DFT results

We ran PBEsol+D3(BJ) on SrCu3Al2 [P6/mmm] and found that its density of states within about 0.2 eV of the Fermi level is 0.509 states/eV per atom. When V7Ge [I4/mmm] is calculated with r²SCAN, the formation energy is -0.1 eV per atom. When Zr$_{2}$Nb$_{2}$CN [P3m1] is calculated with GGA-PBEsol, the density of states within about 0.2 eV of the Fermi level is 0.671 states/eV per atom. When Cs$_{2}$NaCrI$_{6}$ [P-3m1] is calculated with r²SCAN, the net magnetic moment is 0.3 μB per atom. We ran DFT-LDA on USbTe [P4/nmm] and found that its volume is 26 Å³ per atom. When USbTe (P4/nmm) is measured, the volume is 28.15 Å³/atom (diffraction). We ran HSE on TaW$_{7}$ [Cmmm] and found that its density of states within about 0.2 eV of the Fermi level is 0.281 states/eV per atom and its energy relative to the Immm structure is 0.55 meV/atom. When Cu$_{3}$ZnAl$_{2}$ [Imma] is calculated with DFT-LDA (remark: doubtful: it includes the strain energy of another functional's geometry), the energy relative to the Immm structure is 0.33 meV/atom. We ran r²SCAN on Sr$_{3}$Sc$_{2}$Cu$_{2}$O$_{5}$Se$_{2}$ [I4/mmm] and found that its calculated smallest direct gap is 2.016 eV. Experiment gives it a band gap of 2.9 eV. When Sc$_{4}$PdPt$_{2}$Ga [R-3m] (+0.75% uniaxial strain along [0001]) is calculated with r²SCAN, the density of states within about 0.2 eV of the Fermi level is 0.517 states/eV per atom, the energy relative to the unstrained cell is 0.435 meV/atom and the uniaxial stress, positive in tension is 1.087 GPa. When MnFe$_{3}$PtNi$_{3}$ [P-4m2] is calculated with PBEsol+DMFT, the largest lasting moment of a d shell in the paramagnet is 2.796 μB and the largest instantaneous moment of a d shell is 3.186 μB. We ran GGA-PBEsol on Pb6S5Se [C2/m] (+1.6% uniaxial strain along [100], other dimensions held) and found that its calculated smallest direct gap is 0.239 eV. We ran GW (G₀W₀@r2SCAN) on C$_{10}$H$_{2}$F$_{4}$O$_{2}$S [P-1] (at 4 GPa) and found that its calculated smallest direct gap is 5.449 eV. We ran BEEF-vdW on BaSiSb2O8 [C2/m] (remark: doubtful: it includes the strain energy of another functional's geometry) and found that its formation energy is -1.9 eV per atom. When CoPt$_{2}$Cu$_{2}$ [P-3m1] (-1.2% uniaxial strain along [0001]) is calculated with r²SCAN, the volume is 13 Å³ per atom. When Pd4NiAuSn2 [Pmmm] is calculated with HSE, the volume is 16 Å³ per atom. We ran GGA-PBEsol on ScGaB$_{2}$O$_{6}$ [R-3] and found that its hole mass (harmonic mean over directions) is 2.039 m_e. We ran HSE06+D3(BJ) on C$_{22}$H$_{14}$N$_{2}$ [P2$_{1}$/c] (at 4.5 GPa) (remark: without LO-TO splitting) and found that its highest zone-center phonon frequency is 3594 cm⁻¹. When FeGe2SeTe2 [C2/m] is calculated with HSE (remark: doubtful: the cell's symmetry or starting geometry may have kept it from a lower structure), the net magnetic moment is 0.0 μB per atom. When Zn$_{2}$Pb$_{2}$As$_{3}$P [C2] is calculated with vdW-DF-cx, the formation energy is 0.1 eV per atom. When BSe [R-3m] (at 1 GPa) is calculated with PBEsol+D3, the hole mass (harmonic mean over directions) is 0.529 m_e. We ran vdW-DF-C09 on LaIrSbO$_{6}$ [P312] and found that its density of states within about 0.2 eV of the Fermi level is 0.619 states/eV per atom, its spin polarisation near the Fermi level is -59.05 % and its largest spin moment on one atom is 0.514 μB. We ran optB88-vdW on P2Te2S [R-3m] and found that its hole mass (harmonic mean over directions) is 0.255 m_e. We ran GGA-PBEsol on Fe2PdPtTe8 [C2/m] (-1% biaxial strain in the (001) plane) and found that its net magnetic moment is 0.1 μB per atom. We ran HSE on Cs3InBr6 [Fm-3m] and found that its calculated smallest direct gap is 4.040 eV. When In$_{2}$Pb [Fm-3m] is calculated with DFT-LDA, the formation energy is 0.2 eV per atom. When PdSBr [C2/m] (-1.5% biaxial strain in the (001) plane) is calculated with r2SCAN+rVV10, the volume is 22 Å³ per atom. We ran MACE-MPA-0 (machine-learned potential) on Ru$_{4}$Rh$_{3}$Co [Pm] (-0.8% biaxial strain in the (001) plane) and found that its volume is 13 Å³ per atom. We ran r2SCAN+D3(BJ) on wurtzite InP [P63mc] (+1.5% shear strain between [0001] and [1-100]) and found that its calculated band gap is 1.1 eV. When InP (P63mc) is measured, the band gap is 1.42 eV (nanostructure, 300 K, photoluminescence). When C6I2N4S2 [P21/c] (at 6 GPa) is calculated with rVV10, the volume is 14 Å³ per atom. When TiWS3Se [R3m] is calculated with rVV10, the volume is 20 Å³ per atom. We ran PET-OMat-S (machine-learned potential) on Cs$_{2}$Li$_{2}$RhO$_{4}$ [Immm] (+3% biaxial strain in the (001) plane) and found that its volume is 17 Å³ per atom. We ran GGA-PBEsol on TiNi$_{2}$ [Fd-3m] and found that its lowest optical phonon at the zone centre (negative if imaginary) is -34.12 cm⁻¹.